| crystal | symmetry | case | experiment | functional | remark | electron affinity [eV] |
|---|---|---|---|---|---|---|
| ordered MgS0.5Se0.5 | R-3m, No. 166 | (11-20) surface, 3.8 Å slab | - | DFT (PBEsol) | - | 3.47 |
| Hf3Se5S | - | 2D form | - | DFT (LDA) | doubtful | 5.87 |
| zirconium germanate | C2/m, No. 12 | (100) surface, 11.2 Å slab | - | DFT (r2SCAN) | - | 2.89 |
| KSb2 | C2/m, No. 12 | (010) surface, 8.4 Å slab | - | PBE+D3(BJ) | - | 3.47 |
| NaBiSSe | R3m, No. 160 | (11-20) surface, 8.2 Å slab | - | HSE06@PBE | - | 2.91 |
| α-cristobalite germania | - | (001) surface, 7.2 Å slab | - | vdW-DF | - | 5.65 |
| wurtzite cadmium selenide | P6_3mc, No. 186 | (10-10) surface, 3.8 Å slab | CdSe (hexagonal, P63mc): electron affinity = 4.95 eV | WC | - | 3.77 |
| orthorhombic-I hafnia | Pbca, No. 61 | (001) surface, 15.1 Å slab | HfO2 (phase not stated): electron affinity = 2.7 eV | DFT (PBEsol) | - | 3.86 |
| alpha-tin monoselenide | Pnma, No. 62 | 2D form, N = 3 layers | SnSe (orthorhombic (GeS-type, Pnma)): electron affinity = 4.03 eV ((100) face, photoemission plus optical absorption) | DFT (LDA) | doubtful: the k-points may have missed a band edge, or a crossing of bands | 3.93 |
| antimony triselenide | Pnma, No. 62 | 2D form, N = 3 layers | Sb2Se3 (Pnma): electron affinity = 4.15 eV | PBE+D3(BJ) | - | 4.21 |
| ScZn2Te3H | P-6m2, No. 187 | (11-20) surface, 3.9 Å slab | - | DFT (PBEsol) | - | 4.86 |
| SnSi2 | I-4m2, No. 119 | (100) surface, hydrogen-terminated film, 4.1 Å thick | - | DFT (r2SCAN) | - | 3.38 |